First-principles data

ordered Hf0.5Zr0.5C in P4/mmm, tetragonal, uniaxial [001] strain of +0.5% by SevenNet-0 (machine-learned potential) -> volume 12.9 Å³ per atom
In1 Na1 O1 in F-43m, cubic by GGA-PBE -> volume 19.2 Å³ per atom
nickel(II) sulfide in Fm-3m, cubic by PET-OMat-S (machine-learned potential) -> volume 13.2 Å³ per atom; vs expt.: NiS (R3m): volume 13.96 Å³/atom (diffraction)
HfFe5Sn2Ge2 in Cm, +1% biaxial strain in the (100) plane by PET-OMat-S (machine-learned potential) -> volume 16.3 Å³ per atom
germanium difluoride in P42/mnm, tetragonal by rev-vdW-DF2 -> volume 15.8 Å³ per atom; vs expt.: GeF2 (P212121): volume 16.73 Å³/atom (diffraction)
rock-salt LaAs in Fm-3m, +3% biaxial strain in the (001) plane by vdW-DF-cx -> volume 30.6 Å³ per atom; vs expt.: unstrained LaAs (Fm-3m): volume 29.09 Å³/atom (diffraction)
cesium cadmium bromide in P63/mmc, hexagonal, uniaxial [0001] strain of +0.5% by PET-OMAD-S (machine-learned potential) -> volume 33.8 Å³ per atom; vs expt.: unstrained CsCdBr3 (P63mc): volume 34.87 Å³/atom (293 K, diffraction)
ordered Ga0.625Al0.375P0.5As0.5 in R3m, rhombohedral, +2% equibiaxial strain in (10-10) by MACE-MPA-0 (machine-learned potential) -> volume 22.7 Å³ per atom
Au1 Cu1 Sb1 Sn1 in P3m1, trigonal by GGA-PBEsol -> volume 20.7 Å³ per atom
Li2SrTa2S7 in I4/mmm, at 8 GPa by GGA-PBE -> volume 18.1 Å³ per atom
ordered CuCl0.5Br0.5 in R-3m, rhombohedral by GFN1-xTB (tight binding) -> volume 18.2 Å³ per atom
ordered HgS0.5Se0.5 in R-3m, rhombohedral by PET-MAD-S 1.6 (machine-learned potential) -> volume 22.5 Å³ per atom